We ran optB88-vdW on MoP$_4$ (space group C2/c) and found that its ΔE$_f$ is -0.35 eV per atom.
We ran DFT (PBEsol) on La2NdYPd4 (space group Cm) and found that its magnetic moment is 0.45 μ_B/atom.
We ran HSE06 hybrid DFT on NbRu$_4$Sc (space group F$\bar{4}$3m) and found that its ΔE$_f$ is -0.20 eV per atom.
We ran DFT (PBEsol) on full-Heusler Co$_2$GeTi (biaxially strained by -1% in the (110) plane) and found that its average DOS within approximately ±0.2 eV of the Fermi level is 0.452 states/eV per atom, its ⟨v$_F$⟩ is 2.421 10⁵ m/s, its spin polarization near E$_F$ is 14.59 %, its maximum site-projected spin moment is 0.998 μB, its elastic strain energy is 3.021 meV/atom and its avg. in-plane stress (+ = tension) is -3.990 GPa.
When LiMoOsAl (space group F-43m) is calculated with mBEEF, the volume per atom is 13.4 A^3/atom.
We ran MACE-MPA-0+D3(BJ) (machine-learned potential) on Tl2BaCd2O4 (space group C2/m) and found that its shear modulus (VRH average) is 18.12 GPa, its VRH Young's modulus is 45.55 GPa, its ν (Hill average) is 0.257, its longitudinal sound velocity v$_l$ (polycrystalline) is 2.702 km/s, its polycrystalline transverse sound velocity is 1.546 km/s and its Debye characteristic temperature from elastic data is 187.4 K.
When HfSi (space group Cmcm) is calculated with r2SCAN meta-GGA (remark: without LO-TO splitting), the ω$_{max}$(Γ) is 418 cm^-1.
When Se$_2$Te (space group R$\bar{3}$m) (+1.5% strain along the [1$\bar{1}$00] axis, no transverse cell relaxation) is calculated with rev-vdW-DF2, the elastic strain energy is 1.294 meV/atom and the uniaxial normal stress (compression negative) is 1.062 GPa.
We ran AM05 on Ag$_2$Au$_3$Ni$_3$ (space group Fmm2) and found that its calculated band-gap energy is 0.00 eV.
We ran MACE-MPA-0 (machine-learned potential) on BaCa$_2$OP$_2$Sr (space group I4mm) and found that its bulk modulus K is 54 GPa.
When AsGa$_2$N (space group P3m1) (biaxially strained by +1% in the (0001) plane) is calculated with DFT (PBEsol), the average DOS within approximately ±0.2 eV of the Fermi level is 0.137 states/eV per atom, the direction-averaged Drude plasma frequency is 2.502 eV, the Drude plasma frequency for light polarized in the basal plane is 2.768 eV, the c-axis unscreened plasma energy is 1.861 eV, the orientation-averaged ρλ product is 44.50 10⁻¹⁶ Ω m² and the ρλ perpendicular to the c-axis is 36.19 10⁻¹⁶ Ω m².
When Ag$_2$GeS$_2$Te (space group Imm2) is calculated with DFT (PBEsol), the bulk modulus K is 59 GPa.
When wolframite InTaO4 (space group P2/c) is calculated with DFT (PBEsol) (remark: without LO-TO splitting), the ω$_{max}$(Γ) is 804 cm^-1. As measured, InTaO4 (P2/c) has a highest zone-centre phonon of 829 cm⁻¹ (powder, Raman scattering).
We ran HSE06 hybrid DFT on Fe$_5$Ni (space group P2/m) and found that its calculated band-gap energy is 0.00 eV.
We ran r2SCAN meta-GGA on C$_6$NbSi$_5$ (space group P3m1) and found that its density is 3.841 g/cm3, its average nearest-neighbor distance is 1.907 Å, its lattice parameter a is 3.123 Å, its lattice parameter c is 15.63 Å and its mean Nb-site bond distance (CN = 4) is 2.069 Å.
We ran HSE06 hybrid DFT on BaHfN$_2$ (space group P4/nmm) and found that its volume per atom is 17.9 A^3/atom.
We ran MACE-MPA-0 (machine-learned potential) on IrSb (space group P63/mmc) (+2.4% uniaxial strain along [1-100]) and found that its volume per atom is 19.9 A^3/atom.
We ran PBEsol0 on montroydite (HgO) (space group Pnma) (remark: doubtful: it includes the strain energy of another functional's geometry) and found that its ΔE relative to P3221 is -4.33 meV/atom.
We ran PET-OMat-S (machine-learned potential) on NiCo2Ge2 (space group P3m1) and found that its volume per atom is 13.0 A^3/atom.
When Al$_2$Ir (space group P$\bar{6}$2m) is calculated with AM05, the average DOS within approximately ±0.2 eV of the Fermi level is 0.243 states/eV per atom.
We ran PET-MAD-S 1.6 (machine-learned potential) on ordered ZnSe$_{0.5}$Te$_{0.5}$ (space group R$\bar{3}$m) and found that its lowest ω$_{opt}$(Γ) (< 0 if imaginary) is -52.49 cm^-1.
We ran DFT (PBEsol) on Au$_3$GaSb$_2$ (space group I4/mmm) (keeping the Au$_3$InSb$_2$ lattice) and found that its average DOS within approximately ±0.2 eV of the Fermi level is 0.438 states/eV per atom.
We ran r2SCAN meta-GGA on AsCu$_2$Ge$_4$Sb$_5$ (space group Cm) and found that its lowest ω$_{opt}$(Γ) (< 0 if imaginary) is 45.53 cm^-1.
When In$_2$O$_5$Pb$_3$Se (space group P4/mmm) is calculated with SevenNet-0 (machine-learned potential), the ΔE$_f$ is -1.09 eV per atom.